crystal  space group  system  measured  method  calculated smallest direct gap [eV]
Ba3O2Se  P-3m1, trigonal  in the Sr3O2Se lattice  -  WC  1.078
ordered Sn0.5Ge0.25Si0.25O2  P2/m, monoclinic  (001)-plane biaxial strain: +1.5%  -  MS2  1.700
rocksalt CsCl  -  [111] axis strained uniaxially by +0.5%  unstrained CsCl (Pm-3m): band gap = 8.2 eV  TPSS  5.624
Ag3SnP7  P2_1/m, monoclinic  (001)-plane biaxial strain: +3%  -  GLLB-SC  1.257
beta-Sn3N4  P6_3/m, hexagonal  -  Sn3N4 (γ, spinel, Fd-3m): band gap = 1.55 eV  HSE06@PBE  1.297
ordered Mg0.25Cd0.25Zn0.5O  Amm2, orthorhombic  +1.5% uniaxial deformation along [010], cell otherwise fixed  -  DFT (PBE)  0.720
GaSBr  Pmmn, orthorhombic  -  -  GW (G0W0@PBE)  2.422
TlO4Cl  F-43m, cubic  (110)-plane biaxial strain: +1.5%  -  DFT-LDA  4.545
GeO2  Ima2, orthorhombic  -  GeO2 (rutile, P42/mnm): band gap = 4.68 eV (10 K, optical absorption)  GLLB-SC  6.795
cinnabar-type HgTe  -  -  HgTe (zincblende, F-43m): band gap = 0.0 eV (298 K, zero-gap, direct)  PBE+D3(BJ)-ATM+SOC  0.428
tetragonal SiS2  I-42d, tetragonal  -  -  HSE06 hybrid DFT  3.880
ordered AlAs0.5Sb0.5  R3m, rhombohedral  -  -  HSE06@PBE  1.079
ordered Zr0.75Hf0.25O2  Pmm2, orthorhombic  -  -  rSCAN  4.766
ordered Sn0.75Ge0.25O2  Pmmm, orthorhombic  -  -  HSE06@PBE  2.532
BiAlO3  P6_3/mmc, hexagonal  -  -  PBE+D4  1.621
BaMgSe2O7  Ama2, orthorhombic  -  -  HSE06@PBE  2.196